DFT results

Task: estimate the PBEsol result for Li8S3O in Pm-3m.
Answer: maximum phonon frequency at Γ (simulation cell) 575.3 cm^-1

Task: estimate the PBEsol result for SnF3 in Fm-3m.
Answer: volume per atom 20.4 Å³ per atom

Q: What does HSE12 give for C on the N site (C(N)) in WN in Pm-3m (on 1 of 12 sublattice sites)?
A: The electronic DOS in a window of about ±0.4 eV centered on the Fermi energy is 0.198 states/eV per atom.

Q: What does GAM give for Si on the Ga site (Si(Ga)) in InGaAl2P4 in Pmm2 (on 1 of 4 sublattice sites)?
A: The calculated widest band gap in the vicinity of the Fermi level is 1.835 eV and the calculated E_gap (HOMO-LUMO) is 0.000 eV.

Q: What does r²SCAN give for Zr substituting for Ca (next to 6 Au and 2 Pd) in Ca6PdAu5 in C2/m (1 in 18)?
A: The electronic DOS in a window of about ±0.4 eV centered on the Fermi energy is 0.556 states/eV per atom.

Task: estimate the HSE06 result for a neutral Mg-on-Al antisite in MgGa2Al2 in I4/mmm (45-atom cell) (remark: doubtful).
Answer: electronic DOS in a window of about ±0.4 eV centered on the Fermi energy 0.236 states/eV per atom

Task: estimate the PBEsol result for Ca2ZnNBi in P21/m.
Answer: Debye temperature derived from elastic moduli 271.3 K

Task: estimate the PET-OMat-S (machine-learned potential) result for PdNi7(11-20) surface in R-3m (6.3 Å thick film).
Answer: surface energy σ 2.11 J m-2

Task: estimate the SOGGA result for BiGaSe3(110) surface in P21/m (13.9 Å thick film).
Answer: VBM depth below vacuum 5.72 eV

Task: estimate the r²SCAN result for CsNaZnS2 in C2/c.
Answer: volume per atom 26.2 Å³ per atom

Task: estimate the LDA (VWN) result for Ge substituting for Si (next to 1 Ni, 1 Si and 7 Zr) in Zr3NiSi3 in C2/m (16.7% Ge).
Answer: electronic DOS in a window of about ±0.4 eV centered on the Fermi energy 0.510 states/eV per atom

Task: estimate the GAM result for neutral Pd on the Te site (Pd(Te)) in a sheet of PtPd2Te3Se3 (36-atom host supercell, chemical potentials taken from the elemental phases) (remark: doubtful: it includes the strain energy of another functional's geometry).
Answer: formation enthalpy 0.58 eV

Q: What does AM05 give for N on the O site (N(O)) (site 2 of 6) in LaTiNbO6 in C2 (on 1 of 24 sublattice sites)?
A: The cell spin magnetic moment is 1 μB and the maximum local spin moment is 0.566 μB.

Q: What does r²SCAN give for Hf3ZrN4 in C2/c?
A: The volume per atom is 11.6 Å³ per atom.

Task: estimate the HSE06 result for Ga on the Mg site (Ga(Mg)) in MgO2 in Pa-3 (on 1 of 16 sublattice sites).
Answer: calculated widest band gap in the vicinity of the Fermi level 4.085 eV, calculated E_gap (HOMO-LUMO) 1.277 eV, cell spin magnetic moment 1 μB and maximum local spin moment 0.278 μB
When MgO2 (Pa-3) is measured, the optical gap is 4.41 eV (nanostructure, UV-Vis absorption).

Q: What does HSE06 give for K on the Ba site (K(Ba)) in BaPbSn2O6 in Pmm2 (on 1 of 4 sublattice sites) (remark: doubtful)?
A: The cell spin magnetic moment is 1 μB.